Calculated properties

trigonal ordered Ge₀.₅Si₂Sn₀.₅C₂ in No. 156 was studied in PET-OMat-S (machine-learned potential) (remark: without LO-TO splitting), where its highest Γ-point phonon frequency equals 822 cm⁻¹.
A sheet of Bi2STe2 was studied in PBE+D3(BJ) (remark: without LO-TO splitting), where its highest Γ-point phonon frequency equals 217 cm⁻¹.
Within rSCAN, 2H-SiC in P63mc (-0.75% biaxial strain in the (0001) plane) (remark: without LO-TO splitting) is found to have a highest Γ-point phonon frequency of 856 cm⁻¹. As measured, unstrained SiC (3C (zinc blende), F-43m) has a highest zone-centre phonon of 797.5 cm⁻¹ (292 K, FTIR reflectance).
Within MACE-MPA-0 (machine-learned potential), monoclinic WMo₂N₃ in No. 12 (remark: without LO-TO splitting) is found to have a highest Γ-point phonon frequency of 633 cm⁻¹.
CuBr2 in P-3m1 was studied in rev-vdW-DF2 (remark: without LO-TO splitting), where its highest Γ-point phonon frequency equals 159 cm⁻¹.
hexagonal AgCl in No. 186 was studied in MACE-MPA-0+D3(BJ) (machine-learned potential) (remark: without LO-TO splitting), where its highest Γ-point phonon frequency equals 217 cm⁻¹. In experiments on AgCl (Fm-3m), the highest zone-centre phonon is 105 cm⁻¹ (290 K, far-infrared reflection).
Within DFT-PBEsol, antiferrodistortive SrTiO₃ ((001) plane strained biaxially by +1.5%, remaining dimensions unchanged) (remark: without LO-TO splitting) is found to have a highest Γ-point phonon frequency of 790 cm⁻¹. As measured, unstrained SrTiO3 (cubic perovskite, Pm-3m) has a highest zone-centre phonon of 546 cm⁻¹ (earlier experimental reports).
Within GFN1-xTB (tight binding), orthorhombic ordered Ga₀.₇₅Al₀.₂₅P₀.₇₅Sb₀.₂₅ in No. 25 (remark: without LO-TO splitting) is found to have a highest Γ-point phonon frequency of 401 cm⁻¹.
Within DFT (r2SCAN), orthorhombic BaSrTiSnO₆ in No. 47 (P = 7.5 GPa) (remark: without LO-TO splitting) is found to have a highest Γ-point phonon frequency of 819 cm⁻¹.
monoclinic KH₂PO₃S in No. 8 ((100) plane strained biaxially by +3%, remaining dimensions unchanged) was studied in DFT-PBEsol (remark: without LO-TO splitting), where its highest Γ-point phonon frequency equals 2402 cm⁻¹.
tetragonal Na₄H₃F in No. 123 (applied [110]–[001] shear of +2.25%) was studied in SevenNet-l3i5 (machine-learned potential) (remark: without LO-TO splitting), where its highest Γ-point phonon frequency equals 940 cm⁻¹.
cubic CsPbBr₃ ((111) biaxial strain, ε = -1.5%) was studied in PET-OMat-S (machine-learned potential) (remark: without LO-TO splitting), where its highest Γ-point phonon frequency equals 81 cm⁻¹.
Within PET-OMAD-S (machine-learned potential), YScInN3 in I4mm (remark: without LO-TO splitting) is found to have a highest Γ-point phonon frequency of 582 cm⁻¹.
SnSi5 in P3m1 was studied in DFT (r2SCAN) (remark: without LO-TO splitting), where its highest Γ-point phonon frequency equals 494 cm⁻¹.
rhombohedral ScAlO₃ in No. 161 was studied in MACE-MPA-0 (machine-learned potential) (remark: without LO-TO splitting), where its highest Γ-point phonon frequency equals 694 cm⁻¹.
hexagonal TaB₂ was studied in DFT-PBE (remark: without LO-TO splitting), where its highest Γ-point phonon frequency equals 797 cm⁻¹.